compound	symmetry	method	remark	result	experimental value
cubic perovskite BaMoO3	Pm-3m	r²SCAN	-	maximum local moment m_max 0.82 μ_B; saturation magnetisation μ_0M_s 0.00 T; abs(P(EF)) 0.00 %; magnetic energy difference ΔE = E_other − EFM (lowest-energy other order) -115 meV per magnetic atom	-
MnNi7As2	I4/mmm	r²SCAN	-	maximum local moment m_max 3.68 μ_B; saturation magnetisation μ_0M_s 0.00 T; abs(P(EF)) 0.00 %; magnetic energy difference ΔE = E_other − EFM (lowest-energy other order) -14 meV per magnetic atom	-
YMnC2	Cmcm, no. 63	r²SCAN	-	maximum local moment m_max 1.95 μ_B; saturation magnetisation μ_0M_s 0.45 T; abs(P(EF)) 30 %; magnetic energy difference ΔE = E_other − EFM (lowest-energy other order) 20 meV per magnetic atom	-
ScFeAl	Amm2	r²SCAN	-	maximum local moment m_max 2.53 μ_B; saturation magnetisation μ_0M_s 0.41 T; abs(P(EF)) 16 %; magnetic energy difference ΔE = E_other − EFM (lowest-energy other order) 4 meV per magnetic atom	-
HfMnGe	Pnma	r²SCAN	-	maximum local moment m_max 3.31 μ_B; saturation magnetisation μ_0M_s 0.00 T; abs(P(EF)) 0.00 %; magnetic energy difference ΔE = E_other − EFM (lowest-energy other order) -34 meV per magnetic atom	-
GdGaO3	Pnma	PBE0	-	maximum local moment m_max 6.87 μ_B; saturation magnetisation μ_0M_s 0.00 T; magnetic energy difference ΔE = E_other − EFM (lowest-energy other order) -1 meV per magnetic atom	-
Zr6Ti4Al3Sb3	P-62m	r²SCAN	-	maximum local moment m_max 0.38 μ_B; saturation magnetisation μ_0M_s 0.00 T; abs(P(EF)) 0.00 %; magnetic energy difference ΔE = E_other − EFM (lowest-energy other order) -7 meV per magnetic atom	-
Sc6Co2Si	P-62m	r²SCAN	the magnetic order is undecided	maximum local moment m_max 1.43 μ_B; saturation magnetisation μ_0M_s 0.00 T; abs(P(EF)) 0.00 %; magnetic energy difference ΔE = E_other − EFM (lowest-energy other order) -1 meV per magnetic atom	-
TcCoAl	I4mm, no. 107	r²SCAN	-	maximum local moment m_max 1.20 μ_B; saturation magnetisation μ_0M_s 0.391 T; abs(P(EF)) 63 %; magnetic energy difference ΔE = E_other − EFM (lowest-energy other order) 26 meV per magnetic atom	-
CrAu4	I4/m, no. 87	r²SCAN	-	maximum local moment m_max 3.78 μ_B; saturation magnetisation μ_0M_s 0.00 T; abs(P(EF)) 0.00 %; magnetic energy difference ΔE = E_other − EFM (lowest-energy other order) -98 meV per magnetic atom	ordered moment 3.2 μB (Au4X structure, for Cr, literature magnetic measurement)
La8Bi5Te	I-4, no. 82	r²SCAN	-	maximum local moment m_max 0.23 μ_B; saturation magnetisation μ_0M_s 0.10 T; abs(P(EF)) 36 %; magnetic energy difference ΔE = E_other − EFM (lowest-energy other order) 6 meV per magnetic atom	-
Gd2ZnTiO6	P21/c	r²SCAN	-	maximum local moment m_max 6.85 μ_B; saturation magnetisation μ_0M_s 0.00 T; magnetic energy difference ΔE = E_other − EFM (lowest-energy other order) -2 meV per magnetic atom	-
FeCoB2	Pmc21	r²SCAN	the magnetic order is undecided	maximum local moment m_max 1.76 μ_B; saturation magnetisation μ_0M_s 0.00 T; abs(P(EF)) 0.00 %; magnetic energy difference ΔE = E_other − EFM (lowest-energy other order) -3 meV per magnetic atom	-
Fe2TiGa	Fm-3m	r²SCAN	-	maximum local moment m_max 2.56 μ_B; saturation magnetisation μ_0M_s 0.811 T; abs(P(EF)) 67 %	-
Hf2NiGa3	R-3m	r²SCAN	-	maximum local moment m_max 0.47 μ_B; saturation magnetisation μ_0M_s 0.00 T; abs(P(EF)) 0.00 %; magnetic energy difference ΔE = E_other − EFM (lowest-energy other order) -9 meV per magnetic atom	-
SrTi2Sb2O	P4/mmm	r²SCAN	-	maximum local moment m_max 0.47 μ_B; saturation magnetisation μ_0M_s 0.00 T; abs(P(EF)) 0.00 %; magnetic energy difference ΔE = E_other − EFM (lowest-energy other order) -26 meV per magnetic atom	-
Fe3Co7	C2/m	r²SCAN	-	maximum local moment m_max 3.01 μ_B; saturation magnetisation μ_0M_s 2.28 T; abs(P(EF)) 62 %; magnetic energy difference ΔE = E_other − EFM (lowest-energy other order) 161 meV per magnetic atom	Fe3Co7 (Im-3m): saturation magnetisation 1.933 T (298 K)
double perovskite Ba2NiMoO6	Fm-3m	r²SCAN+U	-	maximum local moment m_max 1.72 μ_B; saturation magnetisation μ_0M_s 0.00 T; magnetic energy difference ΔE = E_other − EFM (lowest-energy other order) -14 meV per magnetic atom	ordered moment 2.04 μB (for Ni, neutron powder diffraction)
G-phase Sc6Ni16Ge7	-	r²SCAN	the magnetic order is undecided	maximum local moment m_max 0.04 μ_B; saturation magnetisation μ_0M_s 0.03 T; abs(P(EF)) 1 %; magnetic energy difference ΔE = E_other − EFM (lowest-energy other order) 3 meV per magnetic atom	-
antiperovskite Ti3TlC	-	r²SCAN	-	maximum local moment m_max 0.27 μ_B; saturation magnetisation μ_0M_s 0.00 T; abs(P(EF)) 0.00 %; magnetic energy difference ΔE = E_other − EFM (lowest-energy other order) -6 meV per magnetic atom	-
FeNi4Zn3	P4/mmm, no. 123	r²SCAN	the magnetic order is undecided	maximum local moment m_max 3.13 μ_B; saturation magnetisation μ_0M_s 0.00 T; abs(P(EF)) 0.00 %; magnetic energy difference ΔE = E_other − EFM (lowest-energy other order) -2 meV per magnetic atom	-
Sc2FeC2	C2/m	r²SCAN	-	maximum local moment m_max 2.01 μ_B; saturation magnetisation μ_0M_s 0.00 T; abs(P(EF)) 0.00 %; magnetic energy difference ΔE = E_other − EFM (lowest-energy other order) -165 meV per magnetic atom	-
Nb3Fe8Al	P3m1	r²SCAN	the magnetic order is undecided	maximum local moment m_max 2.53 μ_B; saturation magnetisation μ_0M_s 1.174 T; abs(P(EF)) 29 %; magnetic energy difference ΔE = E_other − EFM (lowest-energy other order) 2 meV per magnetic atom	-
Y3MnC3	Cmcm, no. 63	r²SCAN	-	maximum local moment m_max 0.88 μ_B; saturation magnetisation μ_0M_s 0.00 T; abs(P(EF)) 0.00 %; magnetic energy difference ΔE = E_other − EFM (lowest-energy other order) -38 meV per magnetic atom	-